We ran Stillinger-Weber (force field) on CdZnS2 (R3m) and found that its volume is 22.2 Å³ per atom. When orthorhombic KBa₂BiO₅ (Immm) (-1% biaxial strain in the (010) plane) is calculated with DFT (PBEsol), the volume is 18.3 Å³ per atom. We ran PET-OMat-S (machine-learned potential) on cubic MoNi₂ (Fd3̄m) and found that its volume is 12.2 Å³ per atom. We ran DFT (PBEsol) on monoclinic AuInTe₄ (C2/m) (+1.5% biaxial strain in the (001) plane) and found that its volume is 28.1 Å³ per atom. When orthorhombic thallium(I) orthovanadate (Imm2) is calculated with DFT (r2SCAN), the volume is 19.7 Å³ per atom. When tetragonal AgZnAsS₄ (I4̄) is calculated with DFT (r2SCAN), the volume is 21.8 Å³ per atom. We ran hybrid DFT (HSE06) on tetragonal Mg₅S₄Te (I4̄m2) (+0.75% biaxial strain in the (001) plane) and found that its volume is 24.7 Å³ per atom. We ran DFT (r2SCAN) on orthorhombic W₅Ag (Cmmm) (+1% biaxial strain in the (001) plane) and found that its volume is 16.4 Å³ per atom. When orthorhombic Ba₂Ir₂RhAuB₄ (C222) is calculated with DFT-LDA, the volume is 16.9 Å³ per atom. Measurements on unstrained ScCuO2 (R-3m) find a volume of 12.75 Å³/atom (diffraction). When delafossite ScCuO2 (R-3m) (-2.4% uniaxial strain along [0001]) is calculated with vdW-DF-cx, the volume is 12.6 Å³ per atom. We ran DFT (PBEsol) on cubic Fe₇Pd (Im3̄m) and found that its volume is 11.8 Å³ per atom. Measurements on CaSi2 (P-3m1) find a volume of 22.25 Å³/atom (diffraction). When EuGe2-type CaSi2 (P-3m1) is calculated with PET-OMAD-S (machine-learned potential), the volume is 20.7 Å³ per atom.